When WO2 (P21/c) is measured, the volume is 11.09 Å³/atom (diffraction). r²SCAN predicts that WO$_{2}$ (tungsten dioxide) (space group P2$_{1}$) has a cell volume per atom of 10.9 A^3/atom.
When TaF5 (C2/m) is measured, the volume is 14.23 Å³/atom (diffraction). r²SCAN+rVV10 gives TaF$_{5}$ (tantalum pentafluoride) (space group I4/mmm) a cell volume per atom of 14.8 A^3/atom.
r²SCAN predicts that Cd$_{5}$V$_{2}$TiB$_{4}$ (space group P$\bar{6}$m2) has a cell volume per atom of 13.8 A^3/atom.
r²SCAN+rVV10 predicts that MgZnGeSe4 (space group I-4) has a mass density of 4.45 g/cm3, an energy relative to the most stable decomposition products of 36 meV atom⁻¹ and a cohesion energy of 3.38 eV per atom.
Measurements on Gd(OH)3 (P63/m) find a saturation moment per atom of 0.9986 μB (powder, in a saturating field, 2 K, SQUID magnetisation). GGA-PBE gives Gd(OH)3 (space group P63/m) a max. atomic moment of 6.87 μ_B, a saturation magnetic polarisation J$_{s}$ of 0.00 T and an energetic preference for ferromagnetism over the lowest-lying alternative ordering of -1 meV per magnetic atom.
r²SCAN gives AlCa$_{3}$N$_{3}$ (space group C2/m) a shear modulus μ of 55 GPa and a tensile modulus of 141 GPa.
HSE predicts that SnHfO$_{4}$ (space group Pnc2) has a magnetic moment of 0.00 μ_B/atom.
r²SCAN+U predicts that Co$_{2}$Na$_{3}$O$_{5}$ (space group P$\bar{1}$) has a max. atomic moment of 0.78 μ_B, a saturation magnetic polarisation J$_{s}$ of 0.00 T and an energetic preference for ferromagnetism over the lowest-lying alternative ordering of -1.3 meV per magnetic atom.